DFT results

CoNiCuAl<sub>3</sub> [Cmcm] was studied in r2SCAN, where its largest Co–ligand distance in the first coordination shell equals 2.943 Å.
Within PBEsol, GaAl<sub>2</sub>N<sub>3</sub> [P3m1] (+1% biaxial strain parallel to (0001), zero out-of-plane strain) is found to have an average nearest-neighbor distance of 1.916 Å, a min. Al–1NN distance of 1.907 Å and a largest Al–ligand distance in the first coordination shell of 1.918 Å.
Within PBEsol, ScTaFe4 [P-6m2] (no spin) is found to have a lattice constant a of 4.719 Å, a c lattice constant of 7.776 Å, a mass density of 9.948 g/cm3 and an average nearest-neighbor distance of 2.465 Å.
Within PET-OMAD-S (machine-learned potential), Hg<sub>3</sub>SeTe<sub>2</sub> [P3m1] (with the lattice vectors of Cd<sub>3</sub>SeTe<sub>2</sub>) (remark: without LO-TO splitting) is found to have a highest-frequency Γ mode without LO–TO splitting of 163 cm-1.
VMoN<sub>2</sub> [P-6m2] was studied in MACE-MPA-0 (machine-learned potential), where its enthalpy of formation equals -0.64 eV/atom.
Cs2Nb2I3Br3 [Amm2] (-0.5% biaxial strain in the (001) plane) was studied in LDA, where its total energy per atom referenced to zero strain equals 0.218 meV atom⁻¹ and its average in-plane stress (tensile positive) equals -0.216 GPa.
ordered Cd<sub>0.5</sub>Zn<sub>0.5</sub>Se<sub>0.5</sub>Te<sub>0.5</sub> [R3m] was studied in r2SCAN, where its minimum optical phonon frequency ω<sub>min</sub> at the Γ point (imaginary modes negative) equals 39.58 cm-1.
Within PBE+rVV10L, Mn<sub>6</sub>IrCoN<sub>2</sub> [Fm-3m] is found to have a net spin moment of 0.94 Bohr magnetons per atom.
AlB<sub>2</sub>P<sub>3</sub> [P-3m1] was studied in r²SCAN+D3(BJ), where its N(E) within ~0.4 eV of E<sub>F</sub> equals 0.229 states/eV per atom.
Within MACE-MPA-0 (machine-learned potential), Mg<sub>2</sub>SnTiO<sub>6</sub> [P4/mmm] is found to have an average volume per atom of 12.2 A^3/atom.
Y<sub>2</sub>HfTiO<sub>7</sub> [Cm] was studied in PBE, where its average volume per atom equals 12.9 A^3/atom.
Gd<sub>2</sub>RhSi<sub>3</sub> [P6<sub>3</sub>/mmc] was studied in PBE+U, where its lattice constant a equals 8.213 Å and its c lattice constant equals 8.068 Å. When it is measured, a = 8.112, c = 7.976 Å.
Within PBE, SnGe<sub>6</sub>Pb [Pm] (-1% isotropic strain within the (100) plane) (remark: doubtful: the k-mesh, or the interpolation on it, may be too coarse) is found to have a N(E) within ~0.2 eV of E<sub>F</sub> of 0.101 states/eV per atom.
Within PBEsol, Ge3Si3N8 [Pm] (-0.75% biaxial strain in the (001) plane) (remark: doubtful) is found to have a directional harmonic mean hole mass ⟨1/m<sub>h</sub>*⟩⁻¹ of 1.430 m_0.
Within PBEsol, a two-dimensional crystal of ordered SiAs<sub>0.5</sub>P<sub>0.5</sub> (in-plane strain: -2%, biaxial) is found to have an IP of 5.53 eV.
IrPtCu9Al [Imm2] (-4.5% biaxial strain in the (001) plane) was studied in PBEsol, where its N(E) within ~0.4 eV of E<sub>F</sub> equals 0.394 states/eV per atom.